DFT results

DFT-HSE06 run on Mg2PtAuSb2 [P-4m2] finished: calculated bandgap energy = 0.00 eV
DFT-HSE06 run on AgCuAsO4 [I-4] (remark: doubtful: it relaxed to a cell whose proportions differ from the given one's by over 8%) finished: calculated bandgap energy = 2.76 eV
mBJ run on Ba2In2O5 (barium indium oxide) [P4/mmm] finished: calculated bandgap energy = 1.93 eV; vs experiment: Ba2In2O5 (Ima2): optical gap = 2.94 eV (at an unstated temperature, by diffuse reflectance spectroscopy, on a polycrystal)
DFT-HSE06 run on Ca2CuO3 (dicalcium cuprate) [Immm], +1% [001] uniaxial strain finished: calculated bandgap energy = 0.00 eV; vs experiment: unstrained Ca2CuO3 (Immm): band gap = 1.7 eV (electron spectroscopy)